First-principles data

OFR2 gives ordered SrSe0.25S0.75 [Pm-3m] a directional harmonic mean hole mass ⟨1/mh*⟩⁻¹ of 0.513 mₑ and a ΔH_mix relative to SrS (Fm-3m) and SrSe (Fm-3m) of 10.63 meV atom⁻¹. DFT-PBEsol gives PbPdF6 [R-3] a directional harmonic mean hole mass ⟨1/mh*⟩⁻¹ of 3.131 mₑ, a Hill-averaged shear modulus GH of 10.08 GPa, a modulus of elasticity (Hill average) of 21.87 GPa, a stiffness matrix element C11 of 18.76 GPa and a stiffness matrix element C12 of -4.78 GPa. DFT-PBEsol predicts that Rb6Fr2Te3Se [Fmm2] (remark: without LO-TO splitting) has an ω_max(Γ) of 94 cm^-1. HSE06+D3(BJ) predicts that silver tetrachloroaurate (AgAuCl4) [C2/c] has a calculated minimum direct energy gap of 1.951 eV. DFT-HSE06 gives vanadium(III) nitride (VN) [P-62m] (with the lattice vectors of TiN) a calculated bandgap energy of 0.00 eV. Experimentally, unstrained VN (NaCl type, Fm-3m) has a band gap of 0 eV (a metal, no gap). RS-DDH+SOC predicts that KCl2 [I4/mmm] has a calculated bandgap energy of 5.06 eV. DFT-r2SCAN predicts that NiFe2Mn2 [I4mm] (+0.5% [001] uniaxial strain) has an a-axis length of 2.661 Å, a unit-cell edge length c of 18.36 Å, a mass per unit volume of 7.159 g cm⁻³, a mean distance to the closest neighbouring atom of 2.538 Å, a shortest bond length from Fe to its first coordination sphere of 2.457 Å and a longest Fe bond length in the first coordination shell of 2.661 Å. DFT-HSE06 predicts that Ga2AgAsTe2 [I-4m2] has a calculated bandgap energy of 0.72 eV. DFT-r2SCAN predicts that AlPS3Se [P1] (+1.6% biaxial strain in the (001) plane, other dimensions held) has a static dielectric constant of 7.1. BEEF-vdW predicts that PtSeTe [P-3m1] (-2.25% [1-100] uniaxial strain) has an electronic density of states near the Fermi level (within about 0.2 eV) of 0.400 states/eV per atom, a strain energy of 3.467 meV atom⁻¹ and a uniaxial stress (tension positive) of -2.000 GPa. DFT-PBEsol gives SnCuAg [Amm2] a formation energy of 0.16 eV/atom. HISS predicts that iron monosilicide (FeSi) [Pm-3m] (biaxial ε∥ = +3%, (001) plane) has a calculated bandgap energy of 0.00 eV. As measured, unstrained FeSi (P213) has a band gap of 0.06 eV (electrical transport).